| crystal | symmetry | theory | result | expt. |
|---|---|---|---|---|
| Cr3TeI7 | #156 | hybrid DFT (HSE06) | theoretical minimum vertical gap between the valence and conduction bands 1.65 eV | - |
| defect chalcopyrite Al2CdSe4 | #82 | hybrid DFT (HSE06) | theoretical minimum vertical gap between the valence and conduction bands 3.08 eV | band gap = 3.07 eV (single crystal, 85 K, transmittance and reflectance) |
| CuMoS2 (copper molybdenum sulfide) | #7 | DFT (r2SCAN) | theoretical minimum vertical gap between the valence and conduction bands 0.45 eV | - |
| Bi2GaAlO6 (bismuth gallium aluminum oxide) | #146 | hybrid DFT (HSE06) | theoretical minimum vertical gap between the valence and conduction bands 4.27 eV | - |
| Cs3K3Gd2Cl12 (cesium potassium gadolinium chloride) | #1 | r2SCAN+rVV10 | theoretical minimum vertical gap between the valence and conduction bands 4.53 eV | - |
| Zr3Pt3As4 (zirconium platinum arsenide) | #220 | hybrid DFT (HSE06) | theoretical minimum vertical gap between the valence and conduction bands 1.74 eV | - |
| TlMn3AlO8 (thallium manganese aluminum oxide) | #166 | r2SCAN+rVV10 | theoretical minimum vertical gap between the valence and conduction bands 1.93 eV | - |
| RbAuTe (rubidium gold telluride) | #51 | DFT (r2SCAN) | theoretical minimum vertical gap between the valence and conduction bands 1.59 eV | - |
| BeH(BH4) | Cc | DFT-PBE | theoretical minimum vertical gap between the valence and conduction bands 6.27 eV | - |
| Li2V3WO8 (lithium vanadium tungsten oxide) | #12 | r2SCAN+U | theoretical minimum vertical gap between the valence and conduction bands 1.21 eV | - |
| Cs2PdI6 (cesium palladium iodide) | #139 | hybrid DFT (HSE06) | theoretical minimum vertical gap between the valence and conduction bands 1.34 eV; theoretical band gap with SOC 0.84 eV | - |
| Tl2NiMnBr6 | P21/c | r2SCAN+U+rVV10 | theoretical minimum vertical gap between the valence and conduction bands 1.88 eV | - |
| intermetallic LiNbRhGa | #216 | hybrid DFT (HSE06) | theoretical minimum vertical gap between the valence and conduction bands 1.51 eV | - |
| MgTi2TaN5 (magnesium titanium tantalum nitride) | #8 | DFT-PBEsol | theoretical minimum vertical gap between the valence and conduction bands 0.76 eV | - |
| AlSi2O5(OH) | P1 | hybrid DFT (HSE06) | theoretical minimum vertical gap between the valence and conduction bands 7.17 eV | - |
| ZrTiO4 | P2/c | hybrid DFT (HSE06) | theoretical minimum vertical gap between the valence and conduction bands 5.15 eV; ρ_calc 5.35 g/cm³; decomposition energy ΔEd (compound minus competing phases) 20 meV atom⁻¹ | ZrTiO4 (alloy, Pbcn): band gap = 3.65 eV (diffuse reflectance at room temperature); ZrTiO4 (orthorhombic, Pbcn): density = 5.15 g/cm³ (theoretical density from unit cell) |